{"compound": "HfGeSi4N8", "space_group": "Pm", "system": "-2.4% (001) biaxial strain", "method": "GFN1-xTB (tight binding)", "total energy per atom referenced to zero strain [meV atom⁻¹]": 11.86, "average in-plane stress (σ_xx + σ_yy)/2 (tensile > 0) [GPa]": -6.774}
{"compound": "Nb3WO8", "space_group": "Immm", "method": "PET-OMat-S (machine-learned potential)", "volume [Å3/atom]": 12.4}
{"compound": "Ca2ZnN2", "space_group": "I4/mmm", "system": "+0.8% biaxial strain in the (001) plane", "method": "PET-MAD-S 1.6 (machine-learned potential)", "total energy per atom referenced to zero strain [meV atom⁻¹]": 1.075, "average in-plane stress (σ_xx + σ_yy)/2 (tensile > 0) [GPa]": 1.324}
{"compound": "SnSiC2", "space_group": "P63mc", "system": "50% unlike-species pairs, P3m1 ordering", "method": "HSE06@PBE", "calculated bandgap [eV]": 1.96}
{"compound": "Na2GeO3", "space_group": "Cmc21", "method": "r2SCAN", "volume [Å3/atom]": 13.7, "experiment": "volume = 13.83 Å³/atom (diffraction)"}
{"compound": "AgInAsCl", "space_group": "P3m1", "system": "+2% (0001) biaxial strain", "method": "LDA", "remark": "without LO-TO splitting", "top zone-centre optical mode [1/cm]": 234}
{"compound": "MgHgS2", "space_group": "R3m", "method": "LDA", "E_f [eV/atom]": -0.87}
{"compound": "rocksalt ScN", "system": "+3% biaxial strain in (111), no Poisson relaxation", "method": "PBE", "total energy per atom referenced to zero strain [meV atom⁻¹]": 30.05, "average in-plane stress (σ_xx + σ_yy)/2 (tensile > 0) [GPa]": 13.36}
{"compound": "cubic Laves phase ZrW2", "system": "+2.25% (001) biaxial strain", "method": "revPBE", "calculated bandgap [eV]": 0.00, "experiment": "unstrained ZrW2 (Fd-3m): band gap = 0 eV (a metal, no gap)"}
{"compound": "Pb2ZrTiO6", "space_group": "P4mm", "system": "+1.2% (001) biaxial strain", "method": "LDA", "total energy per atom referenced to zero strain [meV atom⁻¹]": 2.431, "average in-plane stress (σ_xx + σ_yy)/2 (tensile > 0) [GPa]": 2.602}
{"compound": "zinc-blende GeC", "space_group": "F-43m", "system": "+3% biaxial strain in the (001) plane, other dimensions held", "method": "PBEsol", "remark": "without LO-TO splitting", "top zone-centre optical mode [1/cm]": 619}
{"compound": "GeSiN2O", "space_group": "Cc", "method": "GLLB-SC", "remark": "doubtful", "harmonic average of the effective mass of holes over crystal directions [m_e]": 2.586}
{"compound": "PtPdNi2", "space_group": "I-4m2", "method": "PET-OMat-S (machine-learned potential)", "isotropic shear modulus μ (Hill approximation) [GPa]": 65.82, "E_Hill [GPa]": 177.4, "C11 [GPa]": 239.7, "C12 [GPa]": 178.6, "C13 [GPa]": 160.8, "C33 [GPa]": 270.7}
{"compound": "filled skutterudite SrOs4Sb12", "method": "PET-OMAD-S (machine-learned potential)", "volume [Å3/atom]": 23.9}
{"compound": "La2Cu2Mg", "space_group": "P4/mbm", "method": "PBE", "volume [Å3/atom]": 24.9, "experiment": "volume = 24.86 Å³/atom (diffraction)"}
{"compound": "ZrVCSn", "space_group": "P3m1", "method": "PBEsol", "E_f [eV/atom]": 0.84}
{"compound": "VNbC2", "space_group": "R-3m", "system": "on the lattice of TaNbC2", "method": "LDA", "DOS within ~0.2 eV of E_F [states/eV per atom]": 0.487, "Fermi velocity averaged over the Fermi surface [10⁵ m/s]": 4.453}
{"compound": "Li2Fe4OF8", "space_group": "Cc", "method": "r2SCAN", "maximum site-projected spin moment [Bohr magnetons]": 3.680}
{"compound": "NaCrO2", "space_group": "C2/m", "system": "+2.25% shear strain between [010] and [001]", "method": "r2SCAN", "maximum site-projected spin moment [Bohr magnetons]": 2.827, "total energy per atom referenced to zero strain [meV atom⁻¹]": 1.118, "τ [GPa]": 1.567}
{"compound": "YSc2Ga2N5", "space_group": "Imm2", "system": "+1.6% [001] uniaxial strain", "method": "PW91", "harmonic average of the effective mass of holes over crystal directions [m_e]": 0.446}
{"compound": "Na3AuCl4", "space_group": "I4/mmm", "method": "PBE", "remark": "doubtful: the gap is so narrow that the bands may be inverted", "harmonic average of the effective mass of holes over crystal directions [m_e]": 0.603}
{"compound": "Y2InGaO6", "space_group": "P-6m2", "method": "HSEsol", "calculated bandgap [eV]": 3.81}
{"compound": "MgGe3O4", "space_group": "P4mm", "method": "revTPSS", "effective mass of electrons [m_e]": 0.44}
{"compound": "In2Ga2SiO8", "space_group": "C2/m", "method": "SevenNet-0 (machine-learned potential)", "isotropic shear modulus μ (Hill approximation) [GPa]": 57.83, "E_Hill [GPa]": 154.1, "Poisson's ratio (Voigt–Reuss–Hill average)": 0.332, "polycrystalline longitudinal sound velocity [km/s]": 6.545, "v_t (polycrystal) [km/s]": 3.282, "Θ_D (elastic) [K]": 472.3}